DFT results

We ran r²SCAN0 on Br5 Cs1 Sn2 in Fmmm, no. 69 and found that its theoretical widest gap near the Fermi level is 4.098 eV and its theoretical gap between filled and empty levels is 4.098 eV. Experiment gives Br5 Cs1 Sn2 (I4/mcm) an optical gap of 3.3 eV (powder, diffuse reflectance). We ran BEEF-vdW on a magnesium-on-vanadium substitution in Nb1 O5 V1 in Pnma, no. 62 (substitution level 1/4) and found that its net spin moment of the cell is 3.003 μB and its largest spin moment on one atom is 0.804 μB. When a cadmium-on-iron substitution in B2 CoFe (substitution level 1/16) is calculated with DFT (PBEsol), the density of states within about 0.4 eV of the Fermi level is 0.782 states/eV per atom, the spin polarisation near the Fermi level is -58.89 %, the net spin moment of the cell is 68.39 μB and the largest spin moment on one atom is 2.768 μB. When Ge1 I2 La2 in C2/m, no. 12 is calculated with HSE06+D3, the volume is 38.1 Å³/atom. Measurements on Ge1 I2 La2 (P-3m1) find a volume of 37.29 Å³/atom (diffraction). When S substituting for Se (next to 3 Cr and 1 Mn) in AgCr4MnSe8 in I-4m2 (1 in 16) is calculated with HSE06 hybrid DFT, the density of states within about 0.4 eV of the Fermi level is 0.203 states/eV per atom, the spin polarisation near the Fermi level is 61.17 %, the net spin moment of the cell is 32.01 μB and the largest spin moment on one atom is 4.421 μB. We ran r2SCAN meta-GGA on a gold-on-magnesium substitution (14-fold site) in Ag4 Al1 Mg3 in I4/mmm, no. 139 (with 16.7% gold) and found that its lattice constant a is 4.573 Å, its lattice constant c is 13.23 Å, its mean distance from the doped site to its 14 nearest neighbours is 3.038 Å and its change in volume per atom is -0.841 %. We ran optB88-vdW on the As2 Cu1 Mg2 O8(0 0 1) surface in P-1, no. 2 (slab thickness = 18.6 Å) and found that its electron affinity is 6.41 eV. We ran PET-MAD-S 1.6 (machine-learned potential) on Au1 Ca4 Pd2 in R-3m, no. 166 and found that its shear modulus (Hill average) is 16.48 GPa, its Young's modulus (Hill average) is 43.86 GPa, its elastic constant C11 is 62.99 GPa, its elastic constant C12 is 36.53 GPa, its elastic constant C13 is 32.27 GPa and its elastic constant C33 is 61.35 GPa. When an atomically thin sheet of Br1 Cl3 O8 U4 is calculated with r2SCAN meta-GGA (remark: doubtful), the electron affinity is 5.95 eV. When neutral hydrogen at an interstitial site in Ca1 Pd6 Y1 in P-6m2, no. 187 (24 atoms per supercell) is calculated with SOGGA, the density of states within about 0.4 eV of the Fermi level is 0.731 states/eV per atom. When CuHg2GaTe2S2 in C2 is calculated with LAK (remark: doubtful: it includes the strain energy of another functional's geometry), the energy of mixing from CuHg2GaS4 and CuHg2GaTe4 in the I-42m structure is 21.04 meV/atom. When a neutral vacancy on the iodine sublattice in a sheet of Ac1 I1 Tl1 (24 atoms per supercell) is calculated with DFT (PBEsol) (remark: doubtful), the theoretical widest gap near the Fermi level is 0.207 eV. When the O3 Ru1 Ti1(0 0 1) surface in P2<sub>1</sub>/m, no. 11 (slab thickness = 13.4 Å) is calculated with SOGGA, the theoretical band gap is 0.43 eV. We ran TASK on LiNd2O3H in Immm and found that its largest spin moment on one atom is 2.876 μB. When the Pb1 S1 Sn1 Te1(1 1 0) surface in P2<sub>1</sub>/m, no. 11 (slab thickness = 11.0 Å) is calculated with r2SCAN meta-GGA, the theoretical band gap is 1.14 eV. When Pb2 S2 Sn1 Te1 in P3m1, no. 156 is calculated with HSE06 hybrid DFT, the theoretical widest gap near the Fermi level is 0.612 eV and the theoretical gap between filled and empty levels is 0.612 eV. When Al1 In1 Zn1 Zr1 in Pmmm, no. 47 is calculated with HSE06 hybrid DFT, the density of states within about 0.4 eV of the Fermi level is 0.227 states/eV per atom. We ran HISS+SOC on a neutral vacancy on the tin sublattice (next to 4 S and 2 Se) in S3 Se4 Sn4 Te1 in Pm, no. 6 (24 atoms per supercell) and found that its theoretical widest gap near the Fermi level is 0.675 eV and its theoretical gap between filled and empty levels is 0.675 eV. We ran r2SCAN meta-GGA on Cl substituting for Se (site 2 of 2) in Zn2SeTe in Pmm2 (1 in 6) and found that its lattice constant a is 4.217 Å, its lattice constant b is 12.54 Å, its lattice constant c is 5.923 Å, its mean distance from the doped site to its 4 nearest neighbours is 2.648 Å and its change in volume per atom is 2.143 %. We ran r2SCAN meta-GGA on Fe1 Mn2 in C2/c, no. 15 and found that its volume is 10.2 Å³/atom. We ran HSE06 hybrid DFT on a neutral vacancy on the silicon sublattice (10-fold site) in C2 Hf1 Si2 Ti3 in Pm, no. 6 (32 atoms per supercell) and found that its density of states within about 0.4 eV of the Fermi level is 0.333 states/eV per atom. We ran HSE06 hybrid DFT on the Fe5 Rh1(1 0 0) surface in C2/m, no. 12 (slab thickness = 17.2 Å) and found that its work function is 3.69 eV. When a sheet of Ge6SnSe8 in R-3 (2 layers) is calculated with HSE06 hybrid DFT, the electron affinity is 4.56 eV. When the Au2 O1 Rb4(0 1 0) surface in C2/m, no. 12 (slab thickness = 4.3 Å) is calculated with HSE06 hybrid DFT, the mean distance to the nearest neighbour is 2.651 Å, the distance between the film's outermost nuclei is 3.509 Å and the shortest distance between two atoms is 2.487 Å. When an arsenic-on-oxygen substitution (site 2 of 3) in zinkosite (ZnSO<sub>4</sub>) (with 6.25% arsenic) is calculated with GW (G0W0 from r²SCAN) (remark: doubtful), the theoretical widest gap near the Fermi level is 3.006 eV. When Bi1 Hf2 Pt9 in P4/mmm, no. 123 is calculated with r2SCAN meta-GGA, the lattice constant a is 4.043 Å and the lattice constant c is 12.22 Å. When the Pt4 Rh4 Ru1(1 0 0) surface in I4/mmm, no. 139 (slab thickness = 16.3 Å) is calculated with DFT (PBEsol), the work function is 4.93 eV. When the Sb1 Sc1 Te1(0 1 0) surface in Pnma, no. 62 (slab thickness = 4.0 Å) is calculated with optPBE-vdW, the surface energy is 0.60 J/m2. We ran DFT-LDA on Ag1 Au1 Se1 Si1 Sr1 Te3 in P1, no. 1 and found that its hole mass (harmonic mean over directions) is 0.280 m_e. We ran r²SCAN+SOC on the In3 Mg2 Pd4(11-20) surface in P-3m1, no. 164 (slab thickness = 9.1 Å) and found that its density of states within about 0.2 eV of the Fermi level is 0.382 states/eV per atom. We ran v2-sregTM on the (110) surface of VPtGa in I4mm (9.8 Å film) and found that its work function is 4.51 eV. When As3 Sc5 Se3 in Pmm2, no. 25 is calculated with DFT (PBEsol), the volume is 28.8 Å³/atom.